Computed values

formula & space group & system & method & remark & result & observed \\
\hline
HfFeIn5 & Pmmm & neutral Hf-on-Fe antisite, 28-atom cell & HSE & - & density of electronic states g(E) within roughly 0.4 eV on either side of the Fermi level 0.353 states/eV per atom; spin polarisation of the electronic states near the Fermi level -6.75 %; total spin magnetic moment of the cell 2.471 μB; maximum local spin moment 2.805 μB & - \\
trigonal As1 Cr1 Rh1 & P31m & - & GGA-PBEsol & not the ground state & density of electronic states g(E) within roughly 0.4 eV on either side of the Fermi level 0.901 states/eV per atom; spin polarisation of the electronic states near the Fermi level 27.97 %; maximum local spin moment 3.129 μB & As1 Cr1 Rh1 (P-62m): ordered moment = 2.21 μB (for Cr, 3.5 K, neutron powder diffraction) \\